crystal  space group  case  theory  result  expt.
hexagonal Zr2Cd  P6_3/mmc, no. 194  using the Zr2In cell parameters  vdW-DF-cx  electronic density of states near the Fermi level (within about 0.2 eV) 1.514 states/eV per atom  -
cubic Fe3O4  Fd-3m, no. 227  under an applied pressure of 5 GPa  GGA-PBEsol  atomic volume 9.1 Å3/atom  Fe3O4 (Fd-3m) at ambient pressure: volume = 10.57 Å³/atom (293 K, diffraction)
BaBi2Te4  R-3m  -  HSE  calculated minimum vertical band gap 1.002 eV  -
trigonal RbKNaRhH6  P3m1, no. 156  -  BLYP  one-third of the trace of the high-frequency dielectric tensor 2.677; mean long-wavelength refractive index 1.636; n_e − n_o -0.029  -
orthorhombic SrTiSi2O7  Cmcm, no. 63  +1.5% uniaxial deformation along [001]  HSE  calculated minimum vertical band gap 5.866 eV; strain energy E_s 2.270 meV/atom; uniaxial stress (tension positive) 3.865 GPa  -
tetragonal CGe3  P-4m2, no. 115  -  GGA-PBEsol  Debye temperature from elastic constants 433.0 K  -
orthorhombic ZrMo2Si6  C222, no. 21  -  r2SCAN+rVV10  ΔE_f -0.45 eV/atom  -
tetragonal CaGaIn5  P4/mmm, no. 123  -  vdW-DF  electronic density of states near the Fermi level (within about 0.2 eV) 0.403 states/eV per atom  -
trigonal SrMg2H6  P-31m, no. 162  -  SCAN+rVV10  atomic volume 12.8 Å3/atom  -
tetragonal CdPbAs2  P-4m2, no. 115  -  TASK  electronic density of states near the Fermi level (within about 0.2 eV) 0.086 states/eV per atom  -
tetragonal Na2MgSiSe4  I-42m, no. 121  -  PBEsol+D4  atomic volume 21.9 Å3/atom  -
GeSe2  I4/mcm  -  r2SCAN+rVV10  electronic density of states near the Fermi level (within about 0.2 eV) 0.057 states/eV per atom  -
rhombohedral CdZn6O7  R3m, no. 160  -  r²SCAN  lowest Γ-point phonon frequency excluding acoustic modes (imaginary reported as negative) 29.49 1/cm; Tr(κ_L)/3 at room temperature 15.12 W/(m·K); phonon thermal conductivity κ_ph in the plane normal to c at room temperature 18.57 W/(m·K); lattice thermal conductivity κ_L along c at room temperature 8.215 W/(m·K); Tr(κ_L)/3 at room temperature with zero isotopic mass variance 16.20 W/(m·K)  -
cubic SrAg  Pm-3m, no. 221  -  r²SCAN  ρ_calc 5.479 g/cc; mean nearest-neighbour (NN) spacing 3.376 Å; unit-cell parameter a 3.898 Å; avg. NN distance at the Ag site (8 neighbors) 3.376 Å  SrAg (orthorhombic, Pnma): density = 5.13 g/cm³ (X-ray diffraction)
orthorhombic CdAlInO4  Imma, no. 74  -  r2SCAN+D3(BJ)  maximum phonon frequency at Γ (simulation cell) 679.5 1/cm  -
orthorhombic MgPb3S2Se2  Pmm2, no. 25  -  SCAN  calculated VBM–CBM gap 0.46 eV  -